Ta6CP5 (Amm2) by DFT-PBEsol → atomic volume 16.5 Å³ per atom
Hg2Ge2PAs3 (C2) by PET-OMat-S (machine-learned potential) → atomic volume 25.7 Å³ per atom
Au9MnNb2 (P4/mmm) by PET-OMat-S (machine-learned potential) → atomic volume 18.0 Å³ per atom
Cd6S2SeTe3 (P3m1), +1% strain applied along the [0001] axis by DFT-PBEsol → atomic volume 30.0 Å³ per atom
Cs2PdS2 (Cmc21), -3.6% biaxial strain in the (100) plane by DFT (r2SCAN) → atomic volume 28.6 Å³ per atom
AlAg2MgBa (F222), I-4m2 ordering by DFT (r2SCAN) → atomic volume 25.0 Å³ per atom
Al3CoNi (P3m1) by PET-OMat-S (machine-learned potential) → atomic volume 13.7 Å³ per atom
CdGaSbS (R3m), +3% biaxial strain in the (11-20) plane by DFT-PBEsol → atomic volume 27.8 Å³ per atom
CdSiBr6 (R-3) by BEEF-vdW → atomic volume 29.2 Å³ per atom
InSb (Cmcm), -0.5% biaxial strain in the (010) plane by DFT (r2SCAN) → atomic volume 28.5 Å³ per atom [experiment: unstrained InSb (F-43m): volume = 33.98 Å³/atom (diffraction)]
C4Cl3CoO4Si (R3), external pressure of 1.5 GPa by r2SCAN+D3(BJ) → atomic volume 16.9 Å³ per atom
NbMoS4 (Amm2) by rVV10 → atomic volume 19.3 Å³ per atom